DFT results

According to AM05, Zr3N2 in R-3m (external pressure of 4.5 GPa) has a theoretical electronic band gap of 0.00 eV.
According to HSE, SrCoF6 in R-3m (uniaxial strain ε = +0.75% along [1-100]) (remark: doubtful: a missing or small moment may come from starting with too little spin, or none) has a theoretical electronic band gap of 3.07 eV.
According to GGA-PBEsol, Pr2CoCu3B4 in C222 has a theoretical electronic band gap of 0.00 eV.
According to HSE, GaAsSSe3 in P1 (with the lattice vectors of GaPSSe3) has a theoretical electronic band gap of 1.73 eV.
At the PBEsol+DMFT level, Ti6CN5 in P-31m shows a theoretical electronic band gap of 0.00 eV.
According to HSE, C40 CrSi2 in P6222 (-1.5% biaxial strain in the (0001) plane) has a theoretical electronic band gap of 1.44 eV. Measurements on unstrained CrSi2 (P6222) find a band gap of 0.35 eV.
At the vdW-DF3-opt2 level, SiP in R3m (external pressure of 2 GPa) shows a theoretical electronic band gap of 0.00 eV. In the lab, SiP (Cmc21) at ambient pressure shows a band gap of 1.71 eV.
According to r2SCAN+D4, Al3BN4 in P-43m ((110) in-plane biaxial strain of +1%) has a theoretical electronic band gap of 3.84 eV.
According to N12-SX, BiGaO3 in Pcca has a theoretical electronic band gap of 3.42 eV.
At the TPSS level, MoN in P63/mmc (at 3 GPa) shows a theoretical electronic band gap of 0.00 eV. Experiment gives MoN (phase not stated) at ambient pressure a band gap of 0 eV (a metal, no gap).
According to HSE, BaFe2PAs in I4mm (uniaxial strain ε = +0.75% along [100]) has a theoretical electronic band gap of 0.00 eV.
At the r2SCAN+rVV10 level, ordered Si0.25Ge0.75 in R3m ((0001) in-plane biaxial strain of +1.5%) shows a theoretical electronic band gap of 0.41 eV.
According to r2SCANh, BaTa2O6 in P4/mmm has a theoretical electronic band gap of 3.50 eV. When BaTa2O6 (orthorhombic) is measured, the band gap is 4.1 eV.
At the vdW-DF-cx level, Li2YInSeS3 in Pm shows a theoretical electronic band gap of 0.93 eV.
According to LDA, B3 MgSe ((001) in-plane biaxial strain of -1.5%) has a theoretical electronic band gap of 2.56 eV. As measured, unstrained MgSe (zinc blende, F-43m) has a band gap of 4.05 eV (300 K).
According to r2SCANh, LiO2Cl in Cmcm has a theoretical electronic band gap of 4.10 eV.